First-principles data

Calculations on orthorhombic Ni₂FeTe [Cmcm] with DFT-r2SCAN (remark: the magnetic order is undecided) yield a largest atomic moment of 3.13 μB, a magnetisation of 0.72 T, a size of the spin polarisation at Fermi level of 21 % and a lead of parallel spins over the best other order of 0.0 meV per magnetic atom.
Calculations on Lu3V8SiO24 [P1] with DFT-HSE06 yield a largest atomic moment of 0.74 μB, a magnetisation of 0.00 T and a lead of parallel spins over the best other order of -3 meV per magnetic atom.
Calculations on triclinic FeBa₂S₄ [P1̄] with r2SCAN+rVV10 yield a largest atomic moment of 3.45 μB, a magnetisation of 0.00 T and a lead of parallel spins over the best other order of -239 meV per magnetic atom.
With DFT-r2SCAN, we obtain for pyrochlore Mn₂Tl₂O₇ a largest atomic moment of 2.55 μB, a magnetisation of 0.58 T and a lead of parallel spins over the best other order of 5 meV per magnetic atom. As measured, Mn2Tl2O7 (Fd-3m) has an ordered moment of 2.91 μB (for Mn, neutron diffraction) and a saturation magnetisation of 0.4 T.
Calculations on monoclinic W₃VNi₂Cu₂O₁₆ [P2] with DFT-r2SCAN (remark: the magnetic order is undecided) yield a largest atomic moment of 1.58 μB, a magnetisation of 0.00 T, a size of the spin polarisation at Fermi level of 0.00 % and a lead of parallel spins over the best other order of -22 meV per magnetic atom.
With r2SCANh, we obtain for monoclinic HfMgGd₂O₆ [P2₁/c] a largest atomic moment of 6.87 μB, a magnetisation of 0.00 T and a lead of parallel spins over the best other order of -1 meV per magnetic atom.
With DFT-r2SCAN, we obtain for triclinic Ta₃Ir₄HfSr₈O₂₄ [P1̄] (remark: the magnetic order is undecided) a largest atomic moment of 0.16 μB, a magnetisation of 0.02 T, a size of the spin polarisation at Fermi level of 82 % and a lead of parallel spins over the best other order of 8 meV per magnetic atom.
Calculations on monoclinic NiV₂O₁₀P₂ [P2₁/c] with r2SCAN+U yield a largest atomic moment of 1.70 μB, a magnetisation of 0.00 T and a lead of parallel spins over the best other order of -2 meV per magnetic atom.
With r2SCAN+rVV10, we obtain for monoclinic Mn₃NiLi₈O₁₂ [P2] (remark: the magnetic order is undecided) a largest atomic moment of 2.48 μB, a magnetisation of 0.18 T and a lead of parallel spins over the best other order of -2 meV per magnetic atom.
With r2SCAN+rVV10, we obtain for monoclinic V₃O₇ [C2/c] (remark: the magnetic order is undecided) a largest atomic moment of 0.71 μB, a magnetisation of 0.12 T and a lead of parallel spins over the best other order of 1 meV per magnetic atom.
With DFT-PBEsol, we obtain for CoZn [Pmma] a largest atomic moment of 1.29 μB, a magnetisation of 0.00 T, a size of the spin polarisation at Fermi level of 0.00 % and a lead of parallel spins over the best other order of -5 meV per magnetic atom.
Calculations on VO2 [I4/m] with DFT-r2SCAN yield a largest atomic moment of 0.79 μB, a magnetisation of 0.32 T and a lead of parallel spins over the best other order of 11 meV per magnetic atom.
Calculations on tetragonal CdPt₄Pd₉Cr₈Mg₂ [P4/mmm] with r2SCANh yield a largest atomic moment of 3.49 μB, a magnetisation of 0.00 T and a lead of parallel spins over the best other order of -290 meV per magnetic atom.
With DFT-r2SCAN, we obtain for trigonal GdNaCs₂HF₅ [P3m1] (remark: the magnetic order is undecided) a largest atomic moment of 6.83 μB, a magnetisation of 0.43 T and a lead of parallel spins over the best other order of 0.0 meV per magnetic atom.
With DFT-r2SCAN, we obtain for Sc3Ti13C8 [Pm-3m] (remark: the magnetic order is undecided) a largest atomic moment of 0.22 μB, a magnetisation of 0.12 T, a size of the spin polarisation at Fermi level of 33 % and a lead of parallel spins over the best other order of 1 meV per magnetic atom.
With DFT-r2SCAN, we obtain for hexagonal Al₉Nb₂Zr₄Mg₂Sc₂ [P6̄m2] (remark: the magnetic order is undecided) a largest atomic moment of 0.34 μB, a magnetisation of 0.07 T, a size of the spin polarisation at Fermi level of 0.00 % and a lead of parallel spins over the best other order of 5 meV per magnetic atom.